Crystal, Space group, Case, lab value, Functional, Remark, Result
GaSe, -, "sheet, two layers, turned 180°, Se over a deeper Se", -, HSEsol, -, electron affinity χ 3.79 eV
CoFe4MnNi2Pt4, P4mm, superlattice period 2 + 2, -, PBEsol, -, volume per atom 12.7 Å³/atom
As2MoNi, P6_3/mmc, -, -, MACE-MPA-0 (machine-learned potential), -, single-crystal elastic constant C44 104.4 GPa; highest zone-center phonon frequency of the computed cell 238.3 cm^-1; ν_H 0.303; polycrystalline longitudinal sound velocity 5.778 km/s; polycrystalline transverse sound velocity 3.071 km/s; θ_D^el 409.9 K
B4NbW, R3m, superlattice period 1 + 1, -, HSE06, -, calculated band-gap energy 0.00 eV
C2MgN4Zn, R-3m, superlattice period 1 + 1, -, r2SCAN, -, volume per atom 10.7 Å³/atom
SiP (silicon phosphide), -, "atomically thin sheet, bilayer, one layer rotated by 180°, P directly above Si", -, HSEsol, -, electron affinity χ 4.44 eV
S4SrY2, P2/m, -, -, HSE06, -, mean nearest-neighbour (NN) distance of sulfur for a coordination number of 4 2.807 Å
AgCdY2, Fm-3m, -, -, SCAN, -, DOS within ~0.4 eV of E_F 0.701 states/eV per atom
CNO2Ti4, P4/mmm, superlattice period 2 + 2, -, rMS-RPBEl, -, volume per atom 9.9 Å³/atom
InBiV2O8, I-4, 1 + 1 superlattice, -, r2SCAN, -, theoretical density 6.463 g/cc; average nearest-neighbor distance 1.832 Å; lattice parameter a 5.021 Å; lattice constant c 11.28 Å; mean nearest-neighbour (NN) distance of bismuth for a coordination number of 8 2.418 Å; mean nearest-neighbour (NN) distance of indium for a coordination number of 8 2.320 Å
CrNi6W, P4/mmm, superlattice period 1 + 1, -, PBEsol, -, DOS within ~0.4 eV of E_F 1.500 states/eV per atom
CoNiPdInSb, Pmc21, 2 + 2 superlattice, -, GAM, doubtful, net magnetic moment μ 0.17 μB/atom
AgAuCuS2, Pmmn, superlattice period 2 + 2, -, PBEsol, -, mean nearest-neighbour (NN) distance of copper for a coordination number of 4 2.297 Å
Hf3Nb3Sn2, R-3, superlattice period 2 + 2, -, PET-OMat-S (machine-learned potential), -, Hill-averaged shear modulus G_H 32.83 GPa; Young's modulus (Voigt–Reuss–Hill average) 89.92 GPa; ν_H 0.369; polycrystalline longitudinal sound velocity 3.842 km/s; polycrystalline transverse sound velocity 1.750 km/s; θ_D^el 215.1 K
GePt2SiSr, P4/nmm, -, -, MN15-L, "doubtful: the cells may differ in a second way, such as a distortion that only some of them made, so their differences needn't come from the stated change", DOS within ~0.4 eV of E_F 0.450 states/eV per atom
Co2RhTi, P4/mmm, -, -, r2SCAN, -, volume per atom 12.1 Å³/atom
K4ZnCdPbSn, Cm, -, -, LDA, doubtful: it includes the strain energy of another functional's geometry, formation energy per atom -0.16 eV per atom
CoPdSi2, P2_1/m, superlattice period 1 + 1, -, MACE-MPA-0 (machine-learned potential), -, formation energy per atom -0.55 eV per atom
1T-tantalum diselenide, P-3m1, -, -, r2SCAN+D3(BJ), -, DOS within ~0.4 eV of E_F 0.467 states/eV per atom; Hill-averaged shear modulus G_H 30.27 GPa; Young's modulus (Voigt–Reuss–Hill average) 73.56 GPa; single-crystal elastic constant C11 145.9 GPa; single-crystal elastic constant C12 27.44 GPa; single-crystal elastic constant C13 12.83 GPa
rock-salt indium phosphide, -, -, "InP (F-43m): shear modulus = 34.3 GPa (isotropic average of measured elastic constants), Young's modulus = 95 GPa (polycrystal), Poisson's ratio = 0.36", GFN1-xTB (tight binding), -, Hill-averaged shear modulus G_H 50.69 GPa; Young's modulus (Voigt–Reuss–Hill average) 130.1 GPa; single-crystal elastic constant C11 264.7 GPa; single-crystal elastic constant C12 17.84 GPa; single-crystal elastic constant C44 25.16 GPa; ν_H 0.283
Cl6CuInK2, Fm-3m, -, -, r2SCAN, -, formation energy per atom -1.56 eV per atom
AgInSSe, P3m1, superlattice period 3 + 3, -, r2SCAN, -, volume per atom 21.2 Å³/atom
Gd2NiZn3, Pmm2, -, -, PBEsol, -, DOS within ~0.4 eV of E_F 0.818 states/eV per atom; spin polarisation of the electronic states near the Fermi level -5.45 %; largest single-site spin moment (m_max) 6.843 Bohr magnetons
Sn (tin), P6/mmm, -, -, HSE06, -, DOS within ~0.4 eV of E_F 0.419 states/eV per atom
Ce2IrPtSi2, Imm2, superlattice period 1 + 1, -, optB86b-vdW, doubtful: it includes the strain energy of another functional's geometry, formation energy per atom -0.99 eV per atom
AgCo6IrNb2Ta2, R3m, superlattice period 2 + 2, -, r2SCAN, -, net magnetic moment μ 0.90 μB/atom
CaCoAuSi2, I-4m2, -, -, PBEsol, -, DOS within ~0.4 eV of E_F 0.571 states/eV per atom; spin polarisation of the electronic states near the Fermi level -13.36 %; largest single-site spin moment (m_max) 0.941 Bohr magnetons
Pd4CoNi, P4/nmm, -, -, OFR2, doubtful: it includes the strain energy of another functional's geometry, formation energy per atom 0.00 eV per atom
TiCo, Pm-3m, -, -, EAM (force field), -, volume per atom 14.2 Å³/atom
ZrS2, Fm-3m, -, "ZrS2 (hexagonal, P-3m1): formation enthalpy = -577.4 kJ/mol, or -1.995 eV/atom (298 K)", RPA@r2SCAN, -, formation energy per atom -1.55 eV per atom
CdPbZr6, P4/mmm, superlattice period 1 + 1, -, PET-MAD-S 1.6 (machine-learned potential), -, volume per atom 22.6 Å³/atom
Cu6NiPt, I4mm, superlattice period 1 + 1, -, PET-OMat-S (machine-learned potential), -, θ_D^el 330.9 K